We ran PBEsol+DMFT on SrMn2As2 (P-3m1) (same cell size and shape as SrMn2P2) and found that its largest long-lived d-shell local moment in the paramagnetic state is 2.238 μ_B and its instantaneous d-shell moment (maximum over sites) is 2.807 μ_B.
When HfSi3O8 (C2/m) is calculated with DD-r2SCANH, the computed energy band gap is 6.51 eV.
We ran r2SCAN on BeCdSi2As4 (I-4) (-0.75% uniaxial strain along [001]) and found that its frequency of the lowest Γ-point optical mode (negative values denote imaginary frequencies) is 78.24 1/cm.
When Cu2In4SbPSe4 (C222) (on the lattice of Cu2In4SbPTe4) is calculated with HSE06, the computed minimum direct band gap is 0.155 eV.
We ran LDA on BaLu2O4 (Cmcm) and found that its computed energy band gap is 2.60 eV.
We ran HSE06+D3(BJ) on Br2ICl (C2/m) (remark: doubtful: it relaxed to a cell whose proportions differ from the given one's by over 8%) and found that its computed energy band gap is 2.08 eV.
We ran r2SCAN on CuNiSn (P4/nmm) and found that its c-axis resistivity scaling figure of merit (ρ_0λ) is 7.599 10⁻¹⁶ Ω m².
We ran PBEsol on lanthanum nitride (LaN) (P63/mmc) and found that its K_0 is 110 GPa. Measurements on LaN (Fm-3m) find a bulk modulus of 135.5 GPa (powder, high-pressure XRD).
We ran r2SCAN on Ba2CuTeO6 (I4/mmm) and found that its volumetric mass density is 6.856 g/cm3.
When aluminum antimonide (AlSb) (F-43m) (ε_biax = -1.5% in the (110) plane) is calculated with AM05, the computed energy band gap is 1.00 eV. Experiment gives unstrained AlSb (F-43m) a band gap of 1.65 eV (indirect).
When CaMg3Zn (I4mm) is calculated with PBEsol, the volume is 24.5 Å³ per atom.
We ran HSE06 on LiNi7 (Fm-3m) and found that its computed energy band gap is 0.00 eV.
We ran PBEsol on InGaAlSb3 (Cmc21) and found that its G_Hill is 25.80 GPa, its Hill-averaged Young's modulus is 65.79 GPa, its isotropic Poisson ratio (VRH) is 0.275, its Vickers hardness H_V from an empirical formula is 3.895 GPa and its v_L (polycrystal) is 3.997 km s⁻¹.
When Mn5NiSn2N2 (I4/mmm) is calculated with SevenNet-l3i5 (machine-learned potential), the K_0 is 196 GPa.
When FeCo2Ga4 (I4/mmm) is calculated with BEEF-vdW, the volume is 13.5 Å³ per atom.
We ran BEEF-vdW on NbAgCo2Ni2 (Imm2) and found that its net magnetic moment μ is 0.31 μB per atom.